Calculated properties

PBE gives chalcopyrite silver aluminum ditelluride (under biaxial strain of +1.6% in the (001) plane, other dimensions fixed) a mean electron effective mass of 0.10 m_e. HSE06@PBE gives zinc-blende gallium monophosphide (No. 216) (+3% [110]/[001] shear strain) a calculated smallest direct gap of 2.638 eV. Experimentally, unstrained GaP (F-43m) has a smallest direct gap of 2.9 eV (300 K). PBEsol predicts that PbSi5C6 (P31m) has a calculated band gap of 2.0 eV. GLLB-SC gives Zr2SiGe3N8 (No. 8) a mean electron effective mass of 0.19 m_e. PBEsol gives Nb2CO (R-3m) a lattice constant a of 3.153 Å, a lattice constant c of 15.63 Å, a density of 7.916 g/cm³, a mean distance to the nearest neighbour of 2.189 Å, a shortest distance from Nb to its first shell of neighbours of 2.134 Å and a longest distance from Nb to its first shell of neighbours of 2.354 Å. PBEsol gives InGaO3 (C2/m) (remark: doubtful) a hole mass (harmonic mean over directions) of 0.619 m_e. HSE06@PBE gives monoclinic LiYO2 (-1.2% (001) biaxial strain) a calculated band gap of 5.8 eV. PBE predicts that Ir2Co3AgAl6 (No. 164) has a formation energy of -0.5 eV/atom. LDA predicts that magnesium wolframate (No. 141) has a calculated band gap of 4.4 eV. Experiment gives MgWO4 (wolframite, P2/c) a band gap of 4.06 eV (direct, optical absorption). MACE-MPA-0 (machine-learned potential) gives In2GaAlSb4 (P3m1) a volume of 33 Å³/atom. PBE gives aluminum orthotantalate (No. 12) (P-1 site ordering, fraction of unlike pairs = 65%) an energy relative to the C2/m order of 72.74 meV/atom. HSE06@PBE gives an atomically thin sheet of germanium(II) selenide (+0.8% in-plane biaxial strain) an ionization energy of 4.5 eV. PBEsol predicts that NiFe (No. 12) has a lattice constant a of 9.193 Å, a lattice constant b of 2.466 Å, a lattice constant c of 4.312 Å, a density of 8.807 g/cm³, a mean distance to the nearest neighbour of 2.463 Å and a β of the conventional cell of 117.9 °. As measured, NiFe (tetrataenite, P4/mmm) has a density of 8.275 g/cm³ (calculated from cell). MACE-MPA-0 (machine-learned potential) predicts that Nb3CP2 (No. 164) has a bulk modulus of 159 GPa. LDA gives Pb3Si3C2 (No. 156) a formation energy of 0.3 eV/atom. PBEsol+D3(BJ) gives indium(II) telluride (No. 194) (-2.4% (0001) biaxial strain) a volume of 32 Å³/atom. Experimentally, unstrained InTe (Fm-3m) has a volume of 29.22 Å³/atom (diffraction). PBE predicts that clinopyroxene magnesium metagermanate has a lattice constant a of 9.719 Å, a lattice constant b of 9.054 Å, a lattice constant c of 5.228 Å, a density of 4.265 g/cm³, a mean distance to the nearest neighbour of 1.820 Å and a β of the conventional cell of 101.1 °. In the lab, it shows a = 9.59, b = 8.923, c = 5.155 Å (high clinopyroxene, 40 K, X-ray powder diffraction, on the paper's own axes). In the lab, MgGeO3 (ilmenite, R-3) shows a density of 4.97 g/cm³. PBE gives Sn2CSe6 (No. 21) (at 1.5 GPa) a volume of 33 Å³/atom. PBE predicts that berlinite AlPO4 (P3121) (+3.6% shear strain between [1-100] and [11-20]) (remark: doubtful) has a hole mass (harmonic mean over directions) of 4.180 m_e. r2SCAN predicts that ordered Ge0.125Si0.875 (No. 25) has a bulk modulus of 94 GPa. MS2 predicts that KLiNb2O6 (No. 155) (at 12 GPa) has a volume of 11 Å³/atom. PET-OMat-S (machine-learned potential) predicts that TiTaSiGe (No. 25) has a bulk modulus of 142 GPa. HSE06@PBE predicts that Cd2SnSiN4 (Pc) (on the lattice of Zn2SnSiN4) has a calculated smallest direct gap of 2.275 eV. revPBE+D3(BJ) predicts that Ga4PAs2Sb (No. 156) (remark: doubtful: it includes the strain energy of another functional's geometry) has a formation energy of -0.2 eV/atom. PBEsol predicts that CaZrNi4Ge4 (C2/m) has a lattice constant a of 10.59 Å, a lattice constant b of 3.929 Å, a lattice constant c of 7.867 Å, a density of 7.173 g/cm³, a mean distance to the nearest neighbour of 2.442 Å and a β of the conventional cell of 111.7 °. MACE-MPA-0 (machine-learned potential) predicts that MoRu2Co3 (No. 156) has a volume of 13 Å³/atom. PBEsol gives HfMoC (No. 156) a density of states within about 0.2 eV of the Fermi level of 0.674 states/eV per atom, a mean Fermi velocity of 2.195 10⁵ m/s, a Drude plasma energy (mean over directions) of 2.455 eV, a Drude plasma energy (in the basal plane) of 2.550 eV, a Drude plasma energy (along c) of 2.253 eV and a resistivity times mean free path, ρλ (mean over directions) of 18.38 10⁻¹⁶ Ω m². PET-OMAD-S (machine-learned potential) predicts that ordered CdTe0.75Se0.25 (No. 215) (-1.5% (111) biaxial strain) has a lowest optical phonon at the zone centre (negative if imaginary) of 29.18 cm⁻¹. AM05 predicts that Ag3Pt (No. 221) has a calculated band gap of 0.0 eV. MACE-MPA-0+D3(BJ) (machine-learned potential) gives ordered HfS0.5Se1.5 (No. 156) a volume of 23 Å³/atom. PBE+U predicts that CsPtCoF5 (No. 74) has a net magnetic moment of 0.0 μB/atom. PBE+D3(BJ) predicts that Bi2Te2S (R-3m) (+3.6% biaxial strain in the (0001) plane) has an energy relative to the unstrained cell of 16.83 meV/atom and a mean in-plane stress, positive in tension of 2.378 GPa.